Q: What does DFT-PBEsol give for CoNi$_3$Pt$_4$ in I4/mmm?
A: The volume is 12.9 Å³ per atom.

Task: estimate the DFT (r2SCAN) result for Hf$_2$MoSi$_2$ in P4/mbm.
Answer: volume 16.6 Å³ per atom

Q: What does DFT (r2SCAN) give for Mg$_2$ZrAg$_2$Ga$_2$ in C2/m?
A: The volume is 19.2 Å³ per atom.

Q: What does DFT (r2SCAN) give for FeCoB2 in Amm2 (remark: doubtful)?
A: The volume is 7.8 Å³ per atom.

Task: estimate the MACE-MPA-0 (machine-learned potential) result for CoNiAu$_2$Sn$_8$ in I4/mmm.
Answer: volume 23.4 Å³ per atom

Q: What does PET-OMAD-S (machine-learned potential) give for Pd3In4 in C2/m (remark: doubtful: it relaxed to a cell whose proportions differ from the given one's by over 8%)?
A: The volume is 20.5 Å³ per atom.

Task: estimate the HISS result for Cu$_4$SnPb$_7$ in P$\bar{4}$3m.
Answer: volume 24.8 Å³ per atom

Q: What does DFT (r2SCAN) give for CaRu2As2 in I4/mmm?
A: The volume is 18.1 Å³ per atom.

Q: What does PET-MAD-S 1.6 (machine-learned potential) give for RbYIn2I6 in R3?
A: The volume is 47.9 Å³ per atom.

Q: What does PET-MAD-S 1.6+D3(BJ) (machine-learned potential) give for γ-InSe?
A: The volume is 29.2 Å³ per atom.

Q: What does DFT-PBEsol give for ScCo$_2$ in P6$_3$/mmc?
A: The volume is 12.9 Å³ per atom.
In the lab, ScCo2 (Fd-3m) shows a volume of 13.63 Å³/atom (diffraction).

Task: estimate the DFT (r2SCAN) result for LaY$_6$LuSi$_8$ in Cm.
Answer: volume 22.2 Å³ per atom

Task: estimate the PET-OMat-S+D3(BJ) (machine-learned potential) result for Ca2MgSbBi in Cmc21.
Answer: volume 29.1 Å³ per atom

Q: What does DFT (r2SCAN) give for NbW3 in Immm?
A: The volume is 16.3 Å³ per atom.

Task: estimate the PET-OMat-S (machine-learned potential) result for KTlCl2 in Fm-3m.
Answer: volume 29.1 Å³ per atom

Q: What does r2SCAN+SOC give for Ti3GeC in Cmcm?
A: The volume is 13.8 Å³ per atom.